DFT results

In3Ga5As8 in Pm, Cd_In (site 1 of 3), 1 in every 6 substituted; DFT-HSE06; calculated max. energy gap near EF: 0.470 eV; calculated HOMO-LUMO gap: 0.000 eV
lithium peroxide (LiO) in P4_2/mnm, neutral H_i, 32-atom supercell; PBEsol0; calculated max. energy gap near EF: 4.549 eV; calculated HOMO-LUMO gap: 0.593 eV; highest spin magnetic moment among all atomic sites: 0.279 Bohr magnetons; vs measured: undoped LiO (P63/mmc): optical gap = 3.0 eV (powder, 295 K, UV/Vis diffuse reflectance)
CaZn2TeO6 in R3, Al_Zn (site 1 of 2), 1 in every 8 substituted; WC; calculated max. energy gap near EF: 1.678 eV; calculated HOMO-LUMO gap: 0.000 eV
stannite Cu2HgSnS4, As_Cu, 1 in every 8 substituted; MN15 (remark: doubtful); calculated max. energy gap near EF: 2.204 eV; calculated HOMO-LUMO gap: 2.204 eV; vs measured: undoped Cu2HgSnS4 (I-42m): optical gap = 0.9 eV (at an unstated temperature)
Zn7S4Se3 in R3m, P_S (site 1 of 4), P doping level: 25%; HSEsol (remark: doubtful: the moment doesn't fit the electron count, so bands are partly filled on this k-mesh); calculated max. energy gap near EF: 1.243 eV; calculated HOMO-LUMO gap: 0.000 eV; total spin moment per cell: 0.556 Bohr magnetons; highest spin magnetic moment among all atomic sites: 0.309 Bohr magnetons
Mg2SiO4 in Fd-3m, Ge substituting for Mg, 1 in 8; DFT-r2SCAN; calculated max. energy gap near EF: 2.320 eV; calculated HOMO-LUMO gap: 2.320 eV; vs measured: undoped Mg2SiO4 (forsterite, Pnma): band gap = 8.7 eV (300 K, normal-incidence specular reflectance)
CdGa4O7 in C2/c, neutral O interstitial, 24-atom cell; DD-r²SCANH; calculated max. energy gap near EF: 5.225 eV; calculated HOMO-LUMO gap: 5.225 eV
LiCu3TiTe4 in P-43m, Cd_Li, 1 in every 4 substituted; DFT-HSE06; calculated max. energy gap near EF: 0.777 eV; calculated HOMO-LUMO gap: 0.765 eV; total spin moment per cell: 1 Bohr magnetons; highest spin magnetic moment among all atomic sites: 0.290 Bohr magnetons; vs measured: undoped LiCu3TiTe4 (P-43m): band gap = 1.34 eV (powder, diffuse reflectance)